First-principles data

ordered Hf0.5Ti0.5O3 (Pm) by rVV10 => lowest optical phonon frequency at Γ (imaginary shown as negative) 131.3 cm⁻¹
HfWSe2Te2 (P3m1), on the lattice of VWSe2Te2 by rVV10 (remark: without LO-TO splitting) => highest phonon wavenumber at q = 0 (without LO–TO splitting) 260 cm⁻¹
PtAu2 intermetallic (C2/m) by DFT-HSE06 => density of states within about 0.2 eV of the Fermi energy 0.340 states/eV per atom
2H-SnS2 by rev-vdW-DF2 => mean atomic volume 23.1 Å^3/atom
Ni3V2O8 (P-1) by AM05 (remark: doubtful: it includes the strain energy of another functional's geometry) => formation enthalpy -1.47 eV per atom
h-BN-type MgO by DFT-r2SCAN => mean atomic volume 10.9 Å^3/atom [lab value: MgO (Fm-3m): volume = 9.34 Å³/atom (300 K, diffraction)]
PdAuCuIn (Pmmm) by MS-B86bl => density of states within about 0.2 eV of the Fermi energy 0.351 states/eV per atom, average band velocity magnitude at E_F 7.871 10⁵ m/s
manganese platinum oxide MnPtO4 (P-1) by DFT (LDA) (remark: doubtful: it includes the strain energy of another functional's geometry) => formation enthalpy -1.28 eV per atom
sodium strontium lanthanum bromide NaSrLaBr6 (P3) by MS2 => calculated minimum direct band gap 3.732 eV
Zn2Sn2AsSb3 (C2) by DFT-HSE06 => formation enthalpy -0.15 eV per atom
barium strontium platinum germanide BaSrPt2Ge6 (Amm2), -1.5% uniaxial strain along [001] by SOGGA => mean atomic volume 20.3 Å^3/atom
LiBeAs (P4/nmm) by DFT-HSE06 => calculated minimum direct band gap 1.981 eV